Calculated properties

Stillinger-Weber (force field) gives Cd3Zn3SSe5 (#156) (remark: without LO-TO splitting) a highest zone-center phonon of 414 cm⁻¹.
HSEsol predicts that MgIn2S4 (#166) has an electron effective mass of 0.21 electron masses.
LDA gives PdIn2Br4Cl2 (#139) a volume of 25.1 Å³ per atom.
HSE06+D3 gives B2S2O9 (#5) ((001) biaxial strain, ε∥ = +1.5%, ε⊥ = 0) an electron effective mass of 0.60 electron masses.
PET-OMat-S (machine-learned potential) predicts that LuScSi2 (#38) has a volume of 19.2 Å³ per atom.
r²SCAN predicts that B7N4P3 (I-4m2) has a calculated band gap of 1.02 eV.
HISS predicts that C12H8AgN5O3 (#5) (P = 2 GPa) has a calculated band gap of 3.60 eV.
Experiment gives GaAs (F-43m) a volume of 22.59 Å³/atom (diffraction). GGA-PBEsol gives GaAs (#63) a volume of 19.2 Å³ per atom.
HSE06 gives Pb2Mg2SSe3 (#99) a volume of 24.7 Å³ per atom.
r2SCAN+D3(BJ) gives Bi3AsS2Te4 (#160) a density of 7.113 g/cm³, a mean distance to the nearest neighbour of 2.925 Å, a lattice constant a of 4.165 Å, a lattice constant c of 59.51 Å and a mean distance from the As site to its 3 nearest neighbours of 2.636 Å.
LDA predicts that Ti2ZrMoSe8 (#12) has a magnetic moment of 0.07 μB per atom.
r²SCAN gives CuAu-ordered CuInS2 (ε_[110] = -0.5%, uniaxial) a median energy of the optical transitions of 4.556 eV, an energy relative to the unstrained cell of 0.087 meV/atom and a uniaxial stress, positive in tension of -0.220 GPa.
PET-OMAD-S (machine-learned potential) gives RbKHgSb (P-6m2) a volume of 36.4 Å³ per atom.
PET-OMat-S (machine-learned potential) predicts that Ti3Ga (#139) (biaxial ε∥ = +1%, (001) plane) has an energy relative to the unstrained cell of 1.697 meV/atom and a mean in-plane stress, positive in tension of 1.615 GPa.
PET-OMAD-S (machine-learned potential) gives In2Si2O7 (C2/m) (+1.6% uniaxial strain along [001]) an energy relative to the unstrained cell of 1.301 meV/atom and a uniaxial stress, positive in tension of 2.220 GPa.
PET-OMat-S (machine-learned potential) predicts that Ti3IrN (Pm-3m) has a volume of 13.6 Å³ per atom.
r²SCAN predicts that MgTaRuCu (#131) has a density of 10.21 g/cm³ and a mean distance to the nearest neighbour of 2.697 Å.
HISS predicts that Mg4Sn3 (#71) (P = 1.5 GPa) has a volume of 22.6 Å³ per atom.
GGA-PBEsol gives Zr2S (#194) (P = 10 GPa) a density of states within about 0.2 eV of the Fermi level of 0.453 states/eV per atom.
TPSSh predicts that SrBi2TiO6 (#146) has a calculated smallest direct gap of 3.879 eV.
HSE06 gives Ag2CdSiSe2Te2 (Cm) a volume of 28.7 Å³ per atom.
Stillinger-Weber (force field) predicts that Cd5Se4Te (#160) has a bulk modulus of 50 GPa.
r²SCAN gives SrMnSb (#129) (P = 4.5 GPa) an elastic constant C13 of 39.36 GPa, an elastic constant C33 of 110.2 GPa, an elastic constant C44 of 26.26 GPa, a largest spin moment on one atom of 4.101 μB, a Poisson's ratio (Hill average) of 0.274 and a longitudinal speed of sound in a polycrystal of 4.345 km/s.
evGW@r2SCAN predicts that Mg2Cd4Se2S3Te (#8) (shear strain of +1.8% between the [100] and [010] directions) has a calculated band gap of 2.46 eV.
HSE06 predicts that Au3PdSn3 (#148) has a formation energy of -0.14 eV per atom.
r²SCAN predicts that AuAlTe2 (#122) has a hole mass (harmonic mean over directions) of 0.180 m_e, a shear modulus (Hill average) of 20.82 GPa, a Young's modulus (Hill average) of 55.55 GPa, an elastic constant C11 of 73.91 GPa and an elastic constant C12 of 46.40 GPa.
vdW-DF-cx predicts that SnSi5C2 (Pmm2) (+1.8% shear strain between [010] and [100]) has a density of states within about 0.2 eV of the Fermi level of 0.287 states/eV per atom, an energy relative to the unstrained cell of 0.894 meV/atom and a shear stress of 1.064 GPa.
vdW-DF2 predicts that Ta3FePt (#67) has a magnetic moment of 0.35 μB per atom.
GGA-PBEsol gives YTi2N3 (#139) ((001) biaxial strain, ε∥ = +2%, ε⊥ = 0) (remark: doubtful: the average over energy may be far from the value at the Fermi level itself, and can even change the other way) a density of states within about 0.2 eV of the Fermi level of 0.416 states/eV per atom.
GGA-PBEsol predicts that NaInMoF6 (P312) has a density of states within about 0.2 eV of the Fermi level of 0.845 states/eV per atom, a spin polarisation near the Fermi level of 100 %, a shear modulus (Hill average) of 7.73 GPa, a Young's modulus (Hill average) of 20.84 GPa, an elastic constant C11 of 40.83 GPa and an elastic constant C12 of 26.04 GPa.
PBEsol+SOC predicts that VCuCd2 (#123) (with the lattice vectors of VCuGa2) has a density of states within about 0.2 eV of the Fermi level of 0.808 states/eV per atom, a largest spin moment on one atom of 0.844 μB and a largest orbital moment on one atom, in size of 0.015 μB.
r2SCAN+D3(BJ) predicts that C18H8N4O2 (#12) has a hole mass (harmonic mean over directions) of 1.926 m_e.